r2SCAN gives C15 ZrNi2 a calculated band gap of 0.00 eV.
r2SCANh gives HgGa4Sb4Te (R3m) a calculated least direct gap of 0.60 eV, a density of 6.10 g/cm³ and an energy above competing phases of 6 meV/atom.
r2SCAN+rVV10 gives Co1 Ta1 Te2 (P2_1/c, No. 14) a flatness of the equilibrium shape of 4.44, a share of the equilibrium shape on its main form of face of 68 % and a mean surface energy of the equilibrium shape of 0.43 J/m².
r2SCAN predicts that Br1 H2 Se2 Y1 (P2_1/m, No. 11) has a density of 4.10 g/cm³, an energy above competing phases of 29 meV/atom and a cohesive energy of 3.60 eV/atom.
r2SCAN gives B11 Cl1 Mo20 (P422, No. 89) (no spin) a volume of 11.9 Å³/atom.
r2SCAN+rVV10 predicts that O4 Pr1 Ta1 (P2_1/c, No. 14) has a density of 8.03 g/cm³ and an energy above competing phases of 11 meV/atom.
G0W0@r2SCAN gives Ba1 Hf1 O6 Sn1 Sr1 (F-43m, No. 216) a calculated band gap by G0W0 of 6.51 eV.
HSE06 predicts that luzonite-type In3GaAs4 (P-43m, No. 215) has a calculated least direct gap of 0.50 eV, a density of 5.49 g/cm³ and an energy above competing phases of 14 meV/atom. As measured, In0.75Ga0.25As (alloy, F-43m) has a band gap of 0.57 eV (12 K, band-to-band photoluminescence peak).
r2SCAN+rVV10 predicts that C1 S1 Sc2 (R-3m, No. 166) has a magnetic moment of 0.00 μB/atom.
r2SCAN+rVV10 predicts that Al1 Cu1 Hg2 Te4 (I-42m, No. 121) has a density of 6.79 g/cm³, an energy above competing phases of 7 meV/atom and a cohesive energy of 2.68 eV/atom.
a fit to the RPA's screening (on r2SCAN's bands) predicts that As1 Cs1 Se2 (P2_1/c, No. 14) has an inverse range of the screening of 1.14 Å⁻¹.
r2SCANh predicts that Cl14 Cs6 Mn3 (P3, No. 143) has a calculated least direct gap of 1.34 eV, a calculated band gap with spin-orbit coupling of 1.31 eV, a density of 2.78 g/cm³ and an energy above competing phases of 54 meV/atom.
r2SCAN gives an O3 Ti1 Tl2(101) slab (Pnma, No. 62) an ionization potential of 4.78 eV.
r2SCAN+rVV10 gives La3TiBi5 (P63/mcm) a formation energy of -0.97 eV/atom.
r2SCAN predicts that Al2 Cr1 Li3 O6 (C2/m, No. 12) has a largest atomic moment of 2.40 μB, a magnetisation of 0.00 T and a lead of parallel spins over the best other order of -3 meV per magnetic atom.
r2SCAN gives a Li1 Sc3 Te4(100) slab (I4/mmm, No. 139) (remark: on (100), next to Sc) an energy of NH3's fragments side by side in r2SCAN of -0.63 eV.
r2SCAN gives full-Heusler Co2CrGa a bulk modulus of 217 GPa.
r2SCAN gives Mg16Hf7MoO32 (C2/m) a bulk modulus of 144 GPa.
a search for surface states (r2SCAN) predicts that cubic LaAlO3 (Pm-3m) (face: (2 1 1)) has a calculated part of the gap that surface states fill of 0.11 eV, a calculated reach of filled surface states into the gap of 0.11 eV and a calculated reach of empty surface states into the gap of 0.00 eV.
r2SCAN gives N4 Ta2 Zr1 (Cmcm, No. 63) a surface energy of the lowest termination of the easiest face at the N-rich limit of 1.55 J/m² and a work function of the lowest termination of the easiest face at the N-rich limit of 3.63 eV.
r2SCAN gives the (001) surface of Co4Ga3Ge (P4/mmm) a work function of 4.58 eV.
r2SCAN gives Co1 Hf7 O32 Zr8 (I-42m, No. 121) a volume of 11.2 Å³/atom.
r2SCAN predicts that a Ba1 Gd1 O3(10-17) slab (R-3c, No. 167) has a surface energy of 0.76 J/m2.
r2SCAN predicts that N5 Sc1 Ti4 (Immm, No. 71) has a volume of 9.8 Å³/atom.
HSE06 gives As3 K1 Sn3 (Pnma, No. 62) a formation energy of -0.28 eV/atom.
a hybrid's calculation of manganese's light (HSE06 ΔSCF on r2SCAN+U's structure, scaled to measurement) gives Ca5 Ge3 O11 (P-1, No. 2) an energy of Mn²⁺'s emission of 1.976 eV.
r2SCAN+rVV10 predicts that Ca3 Ga2 P4 (C2/c, No. 15) has a density of 3.21 g/cm³, an energy above competing phases of -2 meV/atom and a cohesive energy of 4.04 eV/atom. As measured, it has a density of 3.174 g/cm³ (monoclinic, single crystal, 200 K, X-ray density).
r2SCAN+rVV10 predicts that K2Ti2O5 (C2/m) has a formation energy of -2.95 eV/atom.
r2SCAN+rVV10 predicts that Ruddlesden-Popper Sr2IrO4 (remark: the magnetic order is undecided) has a largest atomic moment of 0.47 μB, a magnetisation of 0.12 T, a size of the spin polarisation at Fermi level of 78 % and a lead of parallel spins over the best other order of 0.0 meV per magnetic atom. Experimentally, Sr2IrO4 (I41/acd) has an ordered moment of 0.208 μB (for Ir, at 4 K, by neutron diffraction, on a single crystal) and a saturation moment per atom of 0.0071 μB (polycrystal, 5 K, weak ferromagnet, moment at 70 kOe, vibrating sample magnetometer).
RPBE gives a Pd5 Sn1(023) slab (Cmme, No. 67) a work function of 4.76 eV.
r2SCAN gives B1 Nd1 Re2 Si2 (P4/mmm, No. 123) a shear modulus of 108 GPa and a Young's modulus of 271 GPa.
r2SCAN+rVV10 gives a Li1 Sb2 Te4(0001) slab (R-3m, No. 166) a work function of 5.11 eV.